According to GGA-PBEsol, SnZrPb₂O₆ [P4mm, No. 99] has a density of 8.505 g/cm³, an average distance from each atom to its closest neighbor of 2.138 angstrom, a unit-cell edge length a of 5.796 angstrom, a lattice parameter c of 4.187 angstrom and a mean bond length between the Sn site and its 5 nearest neighbours of 2.044 angstrom. According to GGA-PBE, trirutile TiLi₂F₆ (uniaxial strain ∥ [100]: -0.5%) (remark: without LO-TO splitting) has a highest optical phonon frequency at Γ of 674 1/cm. At the MS2 level, NiAs-type CuSn [P63/mmc] shows a density of states within about 0.2 eV of the Fermi energy of 0.307 states/eV per atom and a mean carrier speed at the Fermi energy of 11.96 10⁵ m/s. According to GGA-PBEsol, MoW₃Ge₃Si₅ [P4mm, No. 99] (+2.4% equibiaxial strain in (001), other strain components zero) has a density of states within about 0.4 eV of the Fermi energy of 0.171 states/eV per atom, a ΔE vs. the undeformed cell of 23.99 meV atom⁻¹ and an average in-plane normal stress (+ tensile, − compressive) of 11.05 GPa. At the HSE06@PBE level, ZrSiO₄ [P4/nbm, No. 125] shows a theoretical energy band gap of 5.48 eV. Experiment gives ZrSiO4 (I41/amd) a band gap of 7.1 eV (estimate from synchrotron-excited luminescence spectra). At the PET-OMAD-S (machine-learned potential) level, CdGePAs [R3m] shows an elastic stiffness constant C11 of 56.48 GPa, an elastic stiffness constant C12 of 65.31 GPa, an elastic stiffness constant C13 of 43.46 GPa, an elastic stiffness constant C33 of 109.4 GPa and an elastic stiffness constant C44 of 22.55 GPa. At the HSE06 hybrid DFT level, LaMgKH₆ [P3m1, No. 156] shows a theoretical energy band gap of 3.73 eV. According to GGA-PBE, TiRuIr2O8 [Cmm2] (+0.8% uniaxial strain along [010]) has a density of states within about 0.4 eV of the Fermi energy of 0.503 states/eV per atom, a ΔE vs. the undeformed cell of 0.745 meV atom⁻¹ and a σ (uniaxial, tension positive) of 2.953 GPa. According to GGA-PBE, GeSi₂O₆ [C222, No. 21] (uniaxial strain ∥ [001]: +1.6%) has a unit-cell edge length a of 5.138 angstrom, a lattice parameter b of 9.032 angstrom, a lattice parameter c of 5.789 angstrom, a density of 2.779 g/cm³, an average distance from each atom to its closest neighbor of 1.639 angstrom and a shortest O–X distance (X in the first shell) of 1.622 angstrom. According to DFT-LDA, Ni₄SiGe₃ [Pmn2₁, No. 31] (uniaxially strained by +3% along [001], zero transverse strain) has a density of states within about 0.4 eV of the Fermi energy of 0.323 states/eV per atom and a σ (uniaxial, tension positive) of 6.166 GPa. According to r2SCAN meta-GGA, Ca2PbSn5 [Pmmm] (+4.5% shear strain between [100] and [001]) has a density of states within about 0.2 eV of the Fermi energy of 0.350 states/eV per atom. According to GGA-PBEsol, Al₂SrB₂Se₇ [R32, No. 155] has a mean atomic volume of 30.6 Å³/atom. At the GGA-PBE level, LaBiAl2O6 [I-42m] shows a theoretical energy band gap of 2.58 eV. According to GGA-PBEsol, Al₄InBN₆ [P3m1, No. 156] has a unit-cell edge length a of 3.094 angstrom, a lattice parameter c of 15.21 angstrom, a density of 4.183 g/cm³ and an average distance from each atom to its closest neighbor of 1.828 angstrom. At the DFT-LDA level, Al₃Co₄Si [R3, No. 146] (+1.6% equibiaxial strain in (0001), other strain components zero) shows a magnetization M of 0.25 μ_B/atom. According to PET-OMat-S (machine-learned potential), TaTiGeSi₃ [C222, No. 21] has a VRH shear modulus G of 107.7 GPa, a Hill Young's modulus EH of 261.4 GPa, a ν (Hill average) of 0.214, a longitudinal wave speed cL in a polycrystal of 6.432 km s⁻¹, a polycrystalline transverse sound velocity of 3.879 km s⁻¹ and a Debye temperature ΘD from the average sound velocity of 518.7 K. At the SevenNet-0+D3(BJ) (machine-learned potential) level, Hg₄CdS₅ [I4̄m2, No. 119] shows a softest optical mode frequency at q = 0 (negative if unstable) of 15.17 1/cm. According to GGA-PBE, Y₂GeSiO₇ [Cm, No. 8] has a ΔHf of -2.89 eV atom⁻¹. At the PBE0@PBE level, HfSi5N8 [I-4] (+1.6% uniaxial strain along [001], other dimensions held) shows a theoretical Eg (direct) of 5.471 eV. According to GGA-PBEsol, PbSrFeBiO6 [F-43m] (remark: not the ground state) has a magnetization M of 0.29 μ_B/atom. According to GGA-PBEsol, NiAs₂O₆ [P3̄1m, No. 162] has a ΔHf of -1.17 eV atom⁻¹. At the GW (G₀W₀@PBE) level, K2PdC2 [P-3m1] shows a theoretical Eg (direct) of 2.142 eV. Experimentally, K2PdC2 (P-3m1) has a smallest direct gap of 2.55 eV (powder, diffuse reflectance). At the PBE+D3(BJ) level, BiF₅ [I4/m, No. 87] shows an elastic stiffness constant C33 of 187.3 GPa, an elastic stiffness constant C44 of 8.79 GPa and a ν (Hill average) of 0.209. According to r2SCAN meta-GGA, Ge11Sn [P3m1] has a mean atomic volume of 23.9 Å³/atom. According to rev-vdW-DF2, TaSi3C2Ge2 [P3m1] has a mean atomic volume of 15.1 Å³/atom. According to GGA-PBE, BiNaSTe [Pmm2, No. 25] has a ΔHf of -0.50 eV atom⁻¹. According to GGA-PBEsol, an isolated sheet of BO₂N (uniaxially strained in-plane by +1%, normal to a shortest lattice vector) has an in-plane strain perpendicular to the loading direction of -0.003 %. At the GGA-PBE level, SiC [P3m1] (remark: without LO-TO splitting) shows a highest optical phonon frequency at Γ of 887 1/cm. As measured, SiC (3C (zinc blende), F-43m) has a highest zone-centre phonon of 797.5 cm⁻¹ (292 K, FTIR reflectance). According to PBE+D3(BJ), Zr₂S₃Se [P3m1, No. 156] (remark: without LO-TO splitting) has a highest optical phonon frequency at Γ of 336 1/cm. According to PET-OMAD-S+D3(BJ) (machine-learned potential), Ga₈Se₇S [Pm, No. 6] has a softest optical mode frequency at q = 0 (negative if unstable) of 25.27 1/cm. At the GGA-PBEsol level, NbTa₂VSe₈ [Pmmm, No. 47] shows a ΔHf of -0.61 eV atom⁻¹. According to PET-OMAD-S (machine-learned potential), Sn₅TiN₈ [F4̄3m, No. 216] has a mean atomic volume of 12.8 Å³/atom.